NaSrFeF6 (P212121): calculated and measured properties

Volume: lab: 14.51 Å³/atom (diffraction) | calculated: r2SCAN+U 14.39 Å³/atom; r2SCAN 14.34 Å³/atom; PBEsol 14.47 Å³/atom